NbW2MoS8 (space group P3m1), neutral S vacancy (site 8 of 8), 36-atom cell
functional: PBE+D3(BJ)
remark: doubtful
density of states within about 0.4 eV of the Fermi level: 0.241 states/eV per atom

Pt$_{2}$Si (10$\bar{1}$0) (space group P$\bar{6}$2m), 16.9-Å-thick slab
functional: r²SCAN+rVV10
work function: 5.24 eV
experiment: Pt2Si (I4/mmm): work function 5.6 eV (approximate mid-value of reported values)

Fe3PtNi2 (space group Cmmm), (100) surface, 7.3 Å film
functional: PBE
mean distance to the nearest neighbour: 2.484 Å
distance between the film's outermost nuclei: 5.525 Å
shortest distance between two atoms: 2.434 Å

epsilon-Cu$_{3}$Sn (space group Pmmn)
functional: r2SCAN
volume: 14.1 Å³ per atom
experiment: volume 14.05 Å³/atom (diffraction)

ordered Mg$_{0.4}$Cd$_{0.6}$O (space group Cm)
functional: LDA
formation energy: -1.73 eV per atom

SrBaH4 (space group P4/mmm), (101) surface, 10.6 Å film
functional: PBEsol
ionization energy: 4.06 eV

Mg2STe (space group P3m1)
functional: PBEsol
calculated smallest direct gap: 1.542 eV

YTaO$_{4}$ (010) (space group P2$_{1}$/c), 9.9-Å-thick slab
functional: MACE-MPA-0 (machine-learned potential)
surface energy: 0.94 J/m²

MoOSe (001) (space group P2$_{1}$3), 11.1-Å-thick slab
functional: PBE
remark: doubtful: it includes the strain energy of another functional's geometry
surface energy: -0.02 J/m²

antifluorite Mg$_{2}$Sn (111) (space group Fm$\bar{3}$m), 3.9-Å-thick slab
functional: PBEsol+D3(BJ)
remark: doubtful: it includes the strain energy of another functional's geometry
surface energy: 0.78 J/m²

InScZnO$_{4}$ (11$\bar{2}$0) (space group R3m), 6.8-Å-thick slab
functional: PBE
remark: doubtful: it includes the strain energy of another functional's geometry
surface energy: 1.13 J/m²

ordered Ga$_{0.5}$Al$_{0.5}$N (11$\bar{2}$0) (space group P3m1), 6.3-Å-thick slab
functional: PBE
calculated band gap: 2.16 eV

HgPBr (space group Cm), 2D form, layer count 5
functional: PBE+D3(BJ)
mean distance to the nearest neighbour: 2.386 Å
height between the outermost atoms: 23.06 Å
mean spacing of the layers: 5.135 Å

BiSbSTe$_{2}$ (space group R3m), 2D form, 1L
functional: PET-MAD-S 1.6+D3(BJ) (machine-learned potential)
cleavage energy: 0.38 J/m²

β-Ga$_{2}$O$_{3}$ (110) (space group C2/m), 6.0-Å-thick slab
functional: PBE
ionization energy: 7.24 eV

SnGeSe2 (space group Cmc21), (110) surface, 12.5 Å film
functional: LDA
electron affinity: 4.08 eV

stannite-type ZnCu2GeS4, neutral Cu vacancy defect, 32-site supercell, all Δμ = 0 relative to the elemental phases
functional: MACE-MPA-0 (machine-learned potential)
formation energy: 0.56 eV

dhcp Pd (10$\bar{1}$0), 7.1-Å-thick slab
functional: PBEsol
density of states within about 0.2 eV of the Fermi level: 2.361 states/eV per atom

BP (space group P6$_{3}$/mmc), 2D form, layer count 3
functional: HSEsol
ionization energy: 5.48 eV

Sc$_{3}$C$_{2}$F (11$\bar{2}$0) (space group P$\bar{3}$m1), 6.6-Å-thick slab
functional: HSE06
calculated smallest direct gap: 1.491 eV

ordered Cd$_{0.5}$Zn$_{0.5}$S (11$\bar{2}$0) (space group P3m1), 5.9-Å-thick slab
functional: r2SCAN
electron affinity: 3.63 eV

diamond cubic Si (space group Fd-3m), (111) surface, 15.7 Å film, hydrogen-capped
functional: PBEsol
calculated band gap: 0.78 eV
experiment: bulk Si (diamond structure, Fd-3m): band gap 1.1 eV (0 K)

ordered PdGe$_{0.5}$Si$_{0.5}$ (space group Pmc2$_{1}$)
functional: PBEsol
density: 8.565 g/cm³
mean distance to the nearest neighbour: 2.452 Å
lattice constant a: 3.517 Å
lattice constant b: 6.154 Å
lattice constant c: 5.617 Å
mean distance from Pd to its 10 nearest neighbours: 2.685 Å

Sc2Ge4InGaTe10 (space group P3m1)
functional: rVV10
formation energy: -0.41 eV per atom

osbornite (TiN), (110)-oriented surface, 10.5-Å-thick slab
functional: LDA
remark: doubtful: it includes the strain energy of another functional's geometry
surface energy: 3.19 J/m²

ordered Al$_{0.75}$In$_{0.25}$ (space group I4/mmm)
functional: r2SCAN
density of states within about 0.4 eV of the Fermi level: 0.424 states/eV per atom

Al$_{2}$InGa$_{5}$As$_{8}$ (space group Cm)
functional: r2SCAN
formation energy: -0.48 eV per atom

CeNi$_{2}$SiGe (100) (space group I4mm), 6.1-Å-thick slab
functional: PBE
remark: doubtful
density of states within about 0.2 eV of the Fermi level: 1.962 states/eV per atom

Al$_{3}$Ni$_{2}$ (space group R$\bar{3}$m)
functional: PW91
density of states within about 0.4 eV of the Fermi level: 0.688 states/eV per atom

CoCu$_{2}$ (100) (space group C2/m), 12.2-Å-thick slab
functional: PBE
work function: 4.91 eV

rutile TiO$_{2}$ (100), 4.6-Å-thick slab
functional: HSEsol
electron affinity: 4.26 eV
experiment: TiO2 (rutile, P42/mnm): electron affinity 3.9 eV (approximate)

GaAlO3 (space group Cc), (010) surface, 5.6 Å film
functional: HSE06@PBE
calculated smallest direct gap: 4.943 eV
experiment: GaAlO3 (alloy, R-3c): band gap 6.45 eV (film, XPS energy-loss onset)